DFT results

With DFT (r2SCAN), we obtain for ordered CaSn0.5Ge0.5Te2 (Cm) a r2SCAN-calculated ε_inf of 14.03.
With DFT (r2SCAN), we obtain for gamma-O2Te (P212121) a r2SCAN-calculated ε_inf of 4.41. In experiments on O2Te (alpha, tetragonal paratellurite, P41212), the electronic permittivity is 5.38 (single crystal, along c, 300 K, FT-IR reflectance).
Calculations on Cu3NbSe2S2 (Cmm2) with DFT (r2SCAN) yield a r2SCAN-calculated ε_inf of 6.77.
Calculations on B2LuO6Sc (P2/c) with DFT (r2SCAN) yield a r2SCAN-calculated ε_inf of 3.45.
With DFT (r2SCAN), we obtain for Ag2BaTe2 (P-3m1) a r2SCAN-calculated ε_inf of 8.14.
With DFT (r2SCAN), we obtain for ClO2Tl (Cmcm) a r2SCAN-calculated ε_inf of 3.81.
Calculations on BiCaLi (Pnma) with DFT (r2SCAN) yield a r2SCAN-calculated ε_inf of 10.52.
Calculations on famatinite-type InGa3P4 (I-42m) with DFT (r2SCAN) yield a r2SCAN-calculated ε_inf of 9.53.
Calculations on AgCsTe (P4/nmm) with DFT (r2SCAN) yield a r2SCAN-calculated ε_inf of 6.00.
With DFT (r2SCAN), we obtain for O2S (Aea2) a r2SCAN-calculated ε_inf of 2.48.
With DFT (r2SCAN), we obtain for CdCuGaS3 (Cm) a r2SCAN-calculated ε_inf of 7.16.
Calculations on AsO8PSb2 (P21/m) with DFT (r2SCAN) yield a r2SCAN-calculated ε_inf of 3.55.